Formula  Symmetry  System  Functional  Remark  Result  measured
AuRhS2  P63/mmc  -  r2SCAN  -  formation energy per atom -0.51 eV/atom  -
Ca2CoPdZn  Imm2  -  optPBE-vdW  doubtful: it includes the strain energy of another functional's geometry  formation energy per atom -0.35 eV/atom  -
Fe3CuPtNi7  Pmmm  -  PBEsol  without LO-TO splitting  ω_max(Γ) 280 cm⁻¹  -
FeMn3Ni3  P1  -  r2SCAN  -  computed band gap 0.00 eV  -
cinnabar (mercury(II) sulfide)  P3221  -  r2SCANh  -  computed band gap 2.52 eV  band gap 2.1 eV (red form)
TiAu3  Pm-3m  -  r2SCAN  -  mass per unit volume 15.13 g/cm³; mean NN distance 2.916 Å; cell length a 4.124 Å; mean distance d_avg of the 12 nearest atoms from the Au site 2.916 Å  -
ZnN4H8Cl2  C2/m  -  RPA@r2SCAN  -  formation energy per atom -0.37 eV/atom  -
Nb2CoNiSi4  Pm  -  PBEsol  -  electronic DOS in a window of about ±0.2 eV centered on the Fermi energy 0.423 states/eV per atom  -
GeSiC  Ima2  at 3 GPa  r2SCAN  -  first-shell Si bond distance (max.) 1.911 Å; relative change in volume ΔV/V0 -2.722 %  -
TiPt8  I4/mmm  -  PET-OMat-S (machine-learned potential)  -  formation energy per atom -0.46 eV/atom  -
TiCr2Ga5  I4/mmm  -  r2SCAN  not the ground state  magnetization M 0.83 Bohr magnetons per atom  -
MgZnO2  Pm  -  r2SCAN  -  average volume per atom 11.8 Å³/atom  -
ditellurium iodide  C2/m  -  r2SCAN+D3(BJ)  -  directional harmonic mean hole mass ⟨1/mh*⟩⁻¹ 0.350 m0; modulus of rigidity (Hill average) 8.01 GPa; Hill-averaged Young's modulus 20.87 GPa; νH 0.303  -
K2CuAuF6  I4/mmm  -  PET-MAD-S 1.6 (machine-learned potential)  -  formation energy per atom -2.09 eV/atom  -
Pd3SeS5  R3  +2% biaxial strain in the (0001) plane  r2SCAN+D3(BJ)  -  average volume per atom 17.9 Å³/atom  -
HfFe4Zr  F-43m  -2% uniaxial strain along [001]  r2SCAN+rVV10  -  computed band gap 0.00 eV  -
Cd4Zn3S6Se  R3m  -  PBEsol  -  computed band gap 0.65 eV  -
CdBiO2F  P21/m  -  rev-vdW-DF2  -  formation energy per atom -1.60 eV/atom  -
Sn3Si5  Pmm2  -  GFN1-xTB (tight binding)  -  min. optical phonon freq. at Γ (imag. as negative) 20.17 cm⁻¹  -
Al5P4As  R-3m  -  MACE-MPA-0 (machine-learned potential)  -  formation energy per atom -0.32 eV/atom  -
CoAg  R-3m  -  r2SCAN  -  electronic DOS in a window of about ±0.2 eV centered on the Fermi energy 0.510 states/eV per atom; avg. Fermi velocity vF 5.553 10⁵ m/s; spin polarization ratio near the Fermi energy -50.60 %; maximum local spin moment 2.057 Bohr magnetons; orbital contribution to the magnetic moment of the most magnetic element 0.103 Bohr magnetons  -
Sc3Ti5N8  R-3m  +2% uniaxial strain along [1-100]  N12  -  electronic DOS in a window of about ±0.4 eV centered on the Fermi energy 0.387 states/eV per atom  -
C6H13ClN2  Cmc21  at 3 GPa  r2SCAN+D3(BJ)  -  first-shell H bond distance (max.) 1.088 Å; relative change in volume ΔV/V0 -13.32 %  -
Co2AgSi4  R-3m  -  LDA  -  electronic DOS in a window of about ±0.2 eV centered on the Fermi energy 0.379 states/eV per atom  -
chalcopyrite zinc tin diphosphide  I-42d  -1% biaxial strain in the (001) plane  PBEsol  -  computed band gap 0.81 eV  unstrained ZnSnP2 (chalcopyrite, I-42d): band gap 1.66 eV (at Γ)
NaCl-type mercury monoxide  -  at 12 GPa  r2SCAN  -  average volume per atom 13.5 Å³/atom  HgO (Imm2) at ambient pressure: volume 16.13 Å³/atom (diffraction)
LiNO3  R-3c  +1% uniaxial strain along [1-100]  SevenNet-0+D3(BJ) (machine-learned potential)  -  ΔE vs. the undeformed cell 0.267 meV per atom; tension-positive uniaxial stress 0.886 GPa  -
Ti6CrSb2  Amm2  -  PBEsol  -  average volume per atom 17.2 Å³/atom  -
In3Ga3PSb5  Pm  +0.8% uniaxial strain along [001]  r2SCAN  -  first-shell Ga bond distance (max.) 2.696 Å; avg. transverse strain εT -0.163 %  -
PbCd2SeTe2  P3m1  at 2 GPa  PBEsol  -  average volume per atom 33.7 Å³/atom  -
Au4NiGa  Cmmm  -  r2SCAN+rVV10  -  computed band gap 0.00 eV  -
SrPtGa6  P4/mmm  -  PBEsol  -  elastic stiffness c33 127.8 GPa; elastic stiffness c44 34.59 GPa; νH 0.313; vL (polycrystal) 3.997 km s⁻¹; aggregate shear-wave velocity VS 2.087 km s⁻¹; ΘD (elastic) 259.8 K  -